Computed values

ferroelectric LiTaO3 [R3c] (+2.25% biaxial strain in the (0001) plane, other dimensions held) was studied in PET-MAD-S 1.6+D3(BJ) (machine-learned potential) (remark: without LO-TO splitting), where its highest-frequency Γ mode without LO–TO splitting equals 900 1/cm.
Within EAM (force field), Fe8Co7Pt [P4/mmm] (remark: without LO-TO splitting) is found to have a highest-frequency Γ mode without LO–TO splitting of 289 1/cm.
AlIn2N3 [P-3m1, no. 164] (with the lattice vectors of AlSc2N3) was studied in DFT (PBE) (remark: without LO-TO splitting), where its highest-frequency Γ mode without LO–TO splitting equals 660 1/cm.
Ag2B2CY [I4/mmm, no. 139] was studied in PET-OMat-S (machine-learned potential) (remark: without LO-TO splitting), where its highest-frequency Γ mode without LO–TO splitting equals 1455 1/cm.
BaBr6Cs2Pb [P4/mmm, no. 123] was studied in MACE-MPA-0+D3(BJ) (machine-learned potential) (remark: without LO-TO splitting), where its highest-frequency Γ mode without LO–TO splitting equals 176 1/cm.
Within SevenNet-0+D3(BJ) (machine-learned potential), GeO7Sc2Si [Cm, no. 8] (remark: without LO-TO splitting) is found to have a highest-frequency Γ mode without LO–TO splitting of 1054 1/cm.
Within Stillinger-Weber (force field), ordered Zn0.5Hg0.5S [P-4m2, no. 115] (uniaxial [100] strain of +0.75%) (remark: without LO-TO splitting) is found to have a highest-frequency Γ mode without LO–TO splitting of 441 1/cm.
Within r2SCAN meta-GGA, BGaP2 [P3m1, no. 156] (remark: without LO-TO splitting) is found to have a highest-frequency Γ mode without LO–TO splitting of 713 1/cm.
Co6Ni5Rh [P3m1, no. 156] was studied in PET-OMat-S (machine-learned potential) (remark: without LO-TO splitting), where its highest-frequency Γ mode without LO–TO splitting equals 288 1/cm.
S2TeZn3 [I-4m2, no. 119] (-1.5% biaxial strain parallel to (001)) was studied in DFT (PBE) (remark: without LO-TO splitting), where its highest-frequency Γ mode without LO–TO splitting equals 298 1/cm.
In the lab, unstrained KNbO3 (cubic, Pm-3m) shows a highest zone-centre phonon of 826 cm⁻¹ (710 K, LO3 mode, IR reflectance). Within SevenNet-0+D3(BJ) (machine-learned potential), KNbO3 [Pm-3m, no. 221] (-0.75% biaxial strain parallel to (110)) (remark: without LO-TO splitting) is found to have a highest-frequency Γ mode without LO–TO splitting of 490 1/cm.
Within MACE-MPA-0 (machine-learned potential), LaNbO8TaTi [P2, no. 3] (remark: without LO-TO splitting) is found to have a highest-frequency Γ mode without LO–TO splitting of 710 1/cm.
When Si2W (I4/mmm) is measured, the highest zone-centre phonon is 450 cm⁻¹ (film, Raman scattering). Within MACE-MPA-0 (machine-learned potential), tetragonal Si2W [I4/mmm, no. 139] (-0.5% biaxial strain parallel to (100)) (remark: without LO-TO splitting) is found to have a highest-frequency Γ mode without LO–TO splitting of 414 1/cm.
Al2N3Sc [P3m1, no. 156] was studied in DFT (PBEsol) (remark: without LO-TO splitting), where its highest-frequency Γ mode without LO–TO splitting equals 802 1/cm.
NbAl2 [Fm-3m] was studied in PET-OMat-S (machine-learned potential) (remark: without LO-TO splitting), where its highest-frequency Γ mode without LO–TO splitting equals 278 1/cm.
Within r2SCAN meta-GGA, I3InPb [Cmcm, no. 63] (remark: without LO-TO splitting) is found to have a highest-frequency Γ mode without LO–TO splitting of 103 1/cm.